Computed values

According to DFT-PBEsol, NaGe3 [Pm-3m] (remark: doubtful: the k-mesh, or the interpolation on it, may be too coarse) has an electronic density of states near the Fermi level (within about 0.2 eV) of 0.377 states/eV per atom.
At the DFT-PBEsol level, cubic strontium titanate [Pm-3m] shows a mean atomic volume of 11.9 Å³/atom. In experiments on it, the volume is 11.91 Å³/atom (diffraction).
According to DFT-PBE, TaNb2C3 [P-6m2] has a mean atomic volume of 11.6 Å³/atom.
According to PET-OMAD-S (machine-learned potential), SnGe<sub>3</sub>Se<sub>4</sub> [Cm] has a mean atomic volume of 23.1 Å³/atom.
At the DFT-PBEsol level, ZrSiC<sub>2</sub> [P3m1] (P3m1 ordering, 38% unlike pairs) shows a formation energy from the elements of -0.01 eV atom⁻¹.
At the MACE-MPA-0+D3(BJ) (machine-learned potential) level, Mg2HgZn3S6 [P3m1] shows a mean atomic volume of 21.5 Å³/atom.
At the r2SCAN+rVV10 level, MgSrS<sub>2</sub> [P4/mmm] shows an average electron effective mass of 0.22 m_0.
At the DFT-PBEsol level, hexagonal-diamond Ge [P63/mmc] (at 4.5 GPa) (remark: without LO-TO splitting) shows an ω<sub>max</sub>(Γ) of 308 1/cm. Experimentally, Ge (4-layer polytype, P63/mmc) at ambient pressure has a highest zone-centre phonon of 299 cm⁻¹ (powder, Raman).
According to bond-order (force field), Cd2SeTe [R3m] (+1.2% biaxial strain in the (0001) plane) has a mean atomic volume of 31.1 Å³/atom.
At the DFT-r2SCAN level, TiScO<sub>3</sub> [R-3c] shows a formation energy from the elements of -3.33 eV atom⁻¹.
At the DFT-PBEsol level, a sheet of ZrPtSe4 shows an electron affinity of 4.72 eV.
At the DFT-r2SCAN level, chromium nitride [I4/mmm] (shear strain of +2.25% between the [110] and [001] directions) (remark: doubtful) shows an electronic density of states near the Fermi level (within about 0.4 eV) of 0.102 states/eV per atom.
At the r2SCAN+D3(BJ) level, In8TeSSe6 [Cm] shows a length of lattice vector a of 34.69 Å, a unit-cell edge length b of 4.043 Å, a lattice parameter c of 6.991 Å, a ρ of 5.365 g/cc, an average nearest-neighbor distance of 2.636 Å and a β (conventional cell) of 101.6 °.
According to DFT-PBEsol, TiNa<sub>2</sub>O<sub>3</sub> [C2/c] (+0.5% [001] uniaxial strain) (remark: doubtful) has a hole conductivity effective mass (directional harmonic mean) of 1.430 m_0.
According to DFT-PBE, Al<sub>2</sub>Ti<sub>3</sub>V<sub>3</sub>C<sub>4</sub> [P3m1] (shear strain of +1.5% between the [0001] and [1-100] directions) has an electronic density of states near the Fermi level (within about 0.4 eV) of 0.445 states/eV per atom, a total energy per atom referenced to zero strain of 1.162 meV atom⁻¹ and a shear component of the stress tensor of 2.098 GPa.
According to DFT-PBEsol, In2GaAlS6 [#187] has an average electron effective mass of 0.09 m_0.